Computed values

Calculations on CsKSe (space group P4/nmm, no. 129) with HSE06 hybrid DFT yield a lattice parameter a of 5.307 Å, a lattice parameter c of 8.617 Å, a mass density of 3.434 g/cc and a mean nearest-neighbour distance of 3.377 Å. With r2SCAN meta-GGA, we obtain for PbSi7C2Ge6 (space group Imm2, no. 44) (+1.6% uniaxial deformation along [001]) a lattice parameter a of 7.359 Å, a b of 7.519 Å, a lattice parameter c of 11.00 Å, a mass density of 4.710 g/cc, a mean nearest-neighbour distance of 2.201 Å and a shortest center-to-vertex distance in the Si coordination polyhedron of 1.980 Å. Calculations on Mg6Hf2ZrIn3 (space group C2/m) (at 6 GPa) with r2SCAN meta-GGA yield a lattice parameter a of 10.61 Å, a b of 5.996 Å, a lattice parameter c of 7.423 Å, a mass density of 6.602 g/cc, a mean nearest-neighbour distance of 2.996 Å and a shortest center-to-vertex distance in the Hf coordination polyhedron of 2.994 Å. Calculations on ordered AlP0.75Sb0.25 (space group Amm2, no. 38) (-1% uniaxial deformation along [100]) with DFT (PBEsol) yield a lattice parameter a of 3.942 Å, a b of 7.983 Å, a lattice parameter c of 11.33 Å, a mass density of 3.005 g/cc, a mean nearest-neighbour distance of 2.402 Å and a shortest center-to-vertex distance in the Sb coordination polyhedron of 2.551 Å. With r2SCAN meta-GGA, we obtain for CaAl2C2 (space group P-3m1, no. 164) (at 8 GPa) a lattice parameter a of 3.404 Å, a lattice parameter c of 6.123 Å, a mass density of 3.190 g/cc, a mean nearest-neighbour distance of 2.145 Å, a shortest center-to-vertex distance in the C coordination polyhedron of 2.022 Å and a longest C–X distance (X = first-shell neighbor) of 2.133 Å. With r2SCAN meta-GGA, we obtain for ScTaGa (space group P4/nmm, no. 129) a lattice parameter a of 3.930 Å, a lattice parameter c of 7.518 Å, a mass density of 8.456 g/cc and a mean nearest-neighbour distance of 2.807 Å. Calculations on BaB2GeO6 (space group R-3, no. 148) with r2SCAN meta-GGA yield a lattice parameter a of 4.852 Å, a lattice parameter c of 17.27 Å, a mass density of 4.636 g/cc, a mean nearest-neighbour distance of 1.560 Å, a shortest center-to-vertex distance in the B coordination polyhedron of 1.376 Å and a longest B–X distance (X = first-shell neighbor) of 1.376 Å. With r2SCAN meta-GGA, we obtain for Pt3Au2Cu (space group P-3m1, no. 164) a lattice parameter a of 2.787 Å, a lattice parameter c of 13.77 Å, a mass density of 18.69 g/cc, a mean nearest-neighbour distance of 2.700 Å, a shortest center-to-vertex distance in the Cu coordination polyhedron of 2.614 Å and a longest Cu–X distance (X = first-shell neighbor) of 2.787 Å. Calculations on InGa5As6 (space group P31m, no. 157) with r2SCAN meta-GGA yield a lattice parameter a of 7.007 Å, a lattice parameter c of 6.666 Å, a mass density of 5.348 g/cc and a mean nearest-neighbour distance of 2.466 Å. Experimentally, K3Cu3P2 (R-3m) at ambient pressure has a = 5.72, c = 19.93 Å (diffraction). Calculations on K3Cu3P2 (space group R-3m, no. 166) (at 1 GPa) with HSE06 hybrid DFT yield a lattice parameter a of 5.682 Å, a lattice parameter c of 19.83 Å, a mass density of 3.324 g/cc, a mean nearest-neighbour distance of 2.662 Å, a shortest center-to-vertex distance in the K coordination polyhedron of 3.235 Å and a longest K–X distance (X = first-shell neighbor) of 3.727 Å. Experiment gives GeF4 (I-43m) at ambient pressure a density of 3.148 g/cm³ (solid). Experiment gives GeF4 (cubic, I-43m) at ambient pressure a = 5.485 Å (213 K). Calculations on germanium(IV) fluoride (space group I-43m, no. 217) (at 6 GPa) with HSE06+D3 yield a lattice parameter a of 4.993 Å, a mass density of 3.964 g/cc, a mean nearest-neighbour distance of 1.684 Å, a shortest center-to-vertex distance in the F coordination polyhedron of 1.684 Å and a longest F–X distance (X = first-shell neighbor) of 1.684 Å. When unstrained TeO2 (α (paratellurite), P41212) is measured, the density is 6 g/cm³ (single crystal). Calculations on TeO2 (space group Fdd2) (+1% biaxial strain in the (001) plane) with r2SCAN meta-GGA yield a lattice parameter a of 8.288 Å, a b of 10.49 Å, a lattice parameter c of 4.454 Å, a mass density of 5.474 g/cc, a mean nearest-neighbour distance of 1.884 Å and a shortest center-to-vertex distance in the Te coordination polyhedron of 1.884 Å. In the lab, unstrained HgO (P3121) shows a = 3.577, c = 8.681 Å (diffraction). In the lab, unstrained HgO (trigonal, P3121) shows a density of 11.14 g/cm³. Calculations on cinnabar-type mercury oxide (+2.4% uniaxial deformation along [0001]) with HSE06+D3 yield a lattice parameter a of 3.653 Å, a lattice parameter c of 9.065 Å, a mass density of 10.30 g/cc and a strain averaged over the two transverse directions of -0.537 %. With r2SCAN meta-GGA, we obtain for La2Pd2GeAs (space group P-6m2) (at 1 GPa) a lattice parameter a of 4.359 Å, a lattice parameter c of 8.240 Å, a mass density of 7.817 g/cc, a mean nearest-neighbour distance of 2.758 Å, a shortest center-to-vertex distance in the La coordination polyhedron of 3.241 Å and a longest La–X distance (X = first-shell neighbor) of 3.263 Å. With HSE06 hybrid DFT, we obtain for ordered Cs0.25Rb0.25Li0.5Br (space group Amm2, no. 38) a lattice parameter a of 7.798 Å, a b of 4.434 Å, a lattice parameter c of 15.59 Å, a mass density of 3.399 g/cc, a mean nearest-neighbour distance of 2.799 Å and a mean nearest-neighbour (NN) distance of bromine for a coordination number of 2 of 2.551 Å. Measurements on unstrained TiSe (P63/mmc) find a = 3.559, c = 6.22 Å (diffraction). Calculations on NiAs-type titanium(II) selenide ((11-20) in-plane biaxial strain of -2%) with r2SCAN meta-GGA yield a lattice parameter a of 3.395 Å, a lattice parameter c of 6.612 Å, a mass density of 6.254 g/cc, a mean nearest-neighbour distance of 2.567 Å, a shortest center-to-vertex distance in the Ti coordination polyhedron of 2.567 Å and a longest Ti–X distance (X = first-shell neighbor) of 2.586 Å.